Simulation summary

According to PBEsol+SOC, PtPd3Fe4 (space group I4/mmm) (spins alternating (001) planes) has a net moment of 0.00 μB/atom.
According to HSE06, Ir2CoPdSi2 (space group P3m1, #156) has a net moment of 0.32 μB/atom.
At the rSCAN level, CuAu-I-type platinum manganese shows a net moment of 0.00 μB/atom.
At the LDA level, Ir4Co5Ni (space group P-6m2, #187) shows a net moment of 0.91 μB/atom.
At the r2SCAN+D3(BJ)+SOC level, beta-O (space group R-3m) (+1% biaxial strain in the (0001) plane) shows a net moment of 1.00 μB/atom.
According to PBEsol+SOC, NbAu2Co (space group P4/mmm, #123) has a net moment of 0.42 μB/atom.
According to PBEsol+SOC, LuNi2 Laves phase (on the lattice of PuNi2) has a net moment of 0.00 μB/atom.
At the r²SCAN level, Gd3Pb7 (space group Cmmm) (on the lattice of Gd3Sn7) shows a net moment of 2.13 μB/atom.
According to r2SCAN+rVV10, disodium hexafluoroiridate (Na2IrF6) (space group P-31m, #162) (at 10 GPa) has a net moment of 0.11 μB/atom.
At the rSCAN level, Mo3VS8 (space group P-6m2, #187) (+1.5% biaxial strain in the (0001) plane) shows a net moment of 0.08 μB/atom.
At the HSE06 level, CrFe2Ni9 (space group P4/mmm) shows a net moment of 1.41 μB/atom.
At the LDA level, Cs2CrF4 (space group I4/mmm, #139) (remark: not the ground state) shows a net moment of 0.00 μB/atom.
When unstrained MnCo2Si (Fm-3m) is measured, the saturation moment per atom is 1.235 μB (polycrystal, 4.2 K, magnetisation at 70 kOe). At the MS-PBEl level, Heusler MnCo2Si (space group Fm-3m) (-1% biaxial strain in the (111) plane) shows a net moment of 1.25 μB/atom.
According to AM05, Ti4CoCu (space group P4/mmm) (+1% biaxial strain in the (110) plane) has a net moment of 0.03 μB/atom.
At the SOGGA level, CoNiCu3 (space group Imm2, #44) shows a net moment of 0.39 μB/atom.
According to r²SCAN, InFeB2O6 (space group R-3, #148) (spins parallel) has a net moment of 0.50 μB/atom.
At the r2SCAN+rVV10 level, Co2PtNiSi4 (space group Amm2) shows a net moment of 0.12 μB/atom.
According to PBEsol, MnHg3S2Te2 (space group R-3m, #166) has a net moment of 0.58 μB/atom.
At the optPBE-vdW level, MnAg3Zn4 (space group P4/mmm) shows a net moment of 0.33 μB/atom.
According to revTPSS, vanadium(IV) oxide(R) (-1.5% uniaxial strain along [110]) has a net moment of 0.33 μB/atom.
At the AM05 level, Fe2Ni (space group Immm) (+2% biaxial strain in the (010) plane) shows a net moment of 1.96 μB/atom.
Experiment gives unstrained TaCo2Al (L2_1, Fm-3m) a saturation moment per atom of 0.375 μB. According to vdW-DF-cx, L21 TaCo2Al (-2% biaxial strain in the (110) plane) has a net moment of 0.38 μB/atom.
At the AM05+SOC level, NiB2SiO6 (space group R-3, #148) shows a net moment of 0.20 μB/atom.
At the PBEsol level, La2MnO4 (space group I4/mmm, #139) shows a net moment of 0.51 μB/atom.